formula & space group & system & functional & remark & result & measured \\
\hline
ScAl2CNO & R-3m & - & PBEsol & - & shear modulus (Hill average) 125.6 GPa; Young's modulus (Hill average) 307.7 GPa; elastic constant C11 376.6 GPa; elastic constant C12 105.9 GPa; elastic constant C13 107.6 GPa & - \\
LuSi2TaO8 & I-4 & on the lattice of LaSi2TaO8 & HSE06 & - & calculated band gap 4.91 eV & - \\
LuCaPO & R-3m & - & TASK & - & electron effective mass 1.61 m_e & - \\
Zr2GaC & R-3m & - & LDA & - & formation energy -0.81 eV/atom & - \\
antifluorite dipotassium telluride & - & ε_[001] = +4.5%, uniaxial & r²SCAN & - & volume 46.6 Å³/atom & unstrained K2Te (Fm-3m): volume = 45.15 Å³/atom (diffraction) \\
Rb2K2Na4SeS3 & I4mm & - & ωB97X & - & calculated band gap 7.65 eV & - \\
Cd8S2Te5Se & P1 & - & HSE06 & - & highest zone-centre vibration of the computed cell 258.8 cm⁻¹; energy of mixing from Cd4SSe3 and Cd4STe3 in the Pmn21 structure 3.251 meV/atom & - \\
RuSe2 (ruthenium diselenide) & Pa-3 & - & PET-OMAD-S (machine-learned potential) & - & bulk modulus 144 GPa & - \\
SrHfIrAl & F-43m & - & PBEsol & doubtful & static dielectric constant 46.6 & - \\
ZrSnPtS6 & P3m1 & - & HSE06+D3(BJ) & - & calculated smallest direct gap 1.914 eV & - \\
YHfCu2 & P4/mmm & - & r2SCAN+SOC & - & density of states within about 0.2 eV of the Fermi level 0.921 states/eV per atom; mean Fermi velocity 2.905 10⁵ m/s & - \\
MgFeNi2C & P4/mmm & -1.5% strain along the [100] axis, no transverse cell relaxation & r²SCAN & - & magnetic moment 0.38 μB/atom & - \\
In3B2As5 & R3m & - & r²SCAN & - & lowest optical phonon at the zone centre (negative if imaginary) 31.81 cm⁻¹ & - \\
SrIr2As2 & I4/mmm & - & rev-vdW-DF2 & - & calculated band gap 0.00 eV & - \\
LaHfPd2Ga2 & P-3m1 & - & r2SCAN+rVV10 & - & density of states within about 0.2 eV of the Fermi level 0.724 states/eV per atom & - \\
BaCu2S2 & I41/amd & -3% equibiaxial strain in (001) & HSE03 & - & calculated band gap 2.41 eV & unstrained BaCu2S2 (α, Pnma): band gap = 2.3 eV \\
VFe2ScN & P4/mmm & - & PBEsol & - & magnetic moment 0.00 μB/atom & - \\
Rh2Ni2Mg3In & Fmmm & - & PBEsol & - & volume 14.5 Å³/atom & - \\
Rb2Cu2SeTe & P-6m2 & - & PBEsol & without LO-TO splitting & highest zone-center phonon 215 cm-1 & - \\
BaB2HfO6 & R-3 & -1% uniaxial strain along [11-20] & r²SCAN & - & energy relative to the unstrained cell 0.723 meV/atom; uniaxial stress, positive in tension -1.778 GPa & - \\
Pb3CdSSe3 & Cm & - & PET-MAD-S 1.6 (machine-learned potential) & - & lowest optical phonon at the zone centre (negative if imaginary) 42.16 cm⁻¹ & - \\
CaMgY4O8 & Amm2 & - & r2SCAN+D3(BJ) & - & electron effective mass 0.87 m_e & - \\
Cd3Sn2Se4Te & R3m & - & PBEsol & - & formation energy -0.42 eV/atom & - \\
ScHfAg4 & P4/mmm & - & r²SCAN & - & resistivity from phonons at 300 K (in the basal plane) 26.31 μΩ cm; resistivity from phonons at 300 K (along c) 93.75 μΩ cm; electron-phonon coupling constant λ 0.344; electrons' mean free path at 300 K 9.383 nm & - \\